PtNiTe2 (R3m) by DFT-PBEsol => V/N 21 Å³ per atom
PtBrCl (Cc), +1% biaxial strain in the (010) plane by HSE06@PBE => calculated direct gap Eg,dir 2.540 eV
CuCoPtNi (Pmmm), +1.5% biaxial strain in the (100) plane, other dimensions held by DFT (LDA) => average nearest-neighbor distance 2.549 Å, shortest bond length from Ni to its first coordination sphere 2.549 Å, maximum first-shell bond length around nickel 2.586 Å
wurtzite magnesium telluride (P63mc), +1% biaxial strain in the (11-20) plane by PET-MAD-S 1.6 (machine-learned potential) => V/N 34 Å³ per atom [experimental value: unstrained MgTe (P63mc): volume 32.42 Å³/atom (diffraction)]
6H-carborundum, started as P63mc (form 1) by GFN1-xTB (tight binding) => total energy with respect to the R3m structure -4.70 meV per atom
rock-salt caesium bromide by AM05 => calculated band gap 4.4 eV [experimental value: CsBr (CsCl type, Pm-3m): band gap 7.3 eV (mostly low-temperature values)]
ZrTi3Si8 (Amm2), +1.6% uniaxial strain along [010] by DFT (LDA) => calculated band gap 0.0 eV
SrSnBi2 (I4/mmm), -1.6% uniaxial strain along [110] by DFT-PBEsol => V/N 30 Å³ per atom